Simulation summary

* S3SeTeZn5 [Imm2]: Stillinger-Weber (force field) average volume per atom 22.3 A^3/atom
* ClF2Na [R-3m]: MS2 (remark: doubtful: it includes the strain energy of another functional's geometry) formation enthalpy -1.45 eV per atom
* InLaO4Pd [I4mm]: DFT-PBE a-axis lattice constant 3.996 angstrom, lattice parameter c 12.14 angstrom, mass density 7.264 g/cm3, mean NN distance 2.170 angstrom, min. In–1NN distance 2.245 angstrom, distance from In to its farthest first-shell neighbor 2.245 angstrom
* Nb2VN3 [C2/m]: DFT-PBE density of states within about 0.4 eV of the Fermi energy 0.524 states/eV per atom
* rock-salt PbTe [Fm-3m]: vdW-DF-cx average volume per atom 34.4 A^3/atom; vs lab value: volume = 33.73 Å³/atom (diffraction)
* Ge7Si [Cm], biaxial ε_∥ = -1%, (010) plane: DFT (r2SCAN) a-axis lattice constant 14.67 angstrom, b-axis length 3.988 angstrom, lattice parameter c 6.809 angstrom, mass density 5.049 g/cm3, mean NN distance 2.413 angstrom, min. Ge–1NN distance 2.390 angstrom
* GePd4Si [C2/m], external pressure of 6 GPa: DFT-PBEsol a-axis lattice constant 7.079 angstrom, b-axis length 3.900 angstrom, lattice parameter c 7.113 angstrom, mass density 9.645 g/cm3, mean NN distance 2.421 angstrom, ⟨d⟩ from the Pd site to its 10 NNs 2.680 angstrom
* LuO3Y [P3m1], biaxial ε_∥ = +1%, (11-20) plane: PET-MAD-S 1.6 (machine-learned potential) average volume per atom 13.3 A^3/atom
* GaIn2Sb3 [Imm2], -4.5% uniaxial deformation along [010]: PET-MAD-S 1.6 (machine-learned potential) strain-induced change in total energy 13.88 meV atom⁻¹, σ_uniaxial (tensile > 0) -2.968 GPa
* FeMnO6Sr2 [Fm-3m]: DFT (LDA) net magnetic moment μ 0.64 μB/atom
* AgBr2K [P-3m1], external pressure of 2 GPa: DFT-PBEsol average volume per atom 26.4 A^3/atom
* AsPtSr [P63/mmc], uniaxially strained by -3.6% along [1-100], zero transverse strain: DFT (r2SCAN) density of states within about 0.2 eV of the Fermi energy 0.515 states/eV per atom, strain-induced change in total energy 16.77 meV atom⁻¹, σ_uniaxial (tensile > 0) -6.608 GPa
* Co8GeSi3 [Pm]: MACE-MPA-0 (machine-learned potential) average volume per atom 10.9 A^3/atom
* CsCl-type CoSi: DFT-PBE density of states within about 0.2 eV of the Fermi energy 0.810 states/eV per atom, average band velocity magnitude at E_F 2.550 10⁵ m/s, spin polarization around the Fermi energy -56.60 %, max. atomic spin moment m_s 0.630 μB, energy relative to the P213 phase 205.8 meV atom⁻¹
* BGaP2 [Ima2]: PET-MAD-S 1.6 (machine-learned potential) frequency of the lowest Γ-point optical mode (negative values denote imaginary frequencies) 97.92 cm^-1
* LiMnAs [P4/nmm], +2% uniaxial strain along [110]: DFT-PBEsol average lateral strain -0.288 %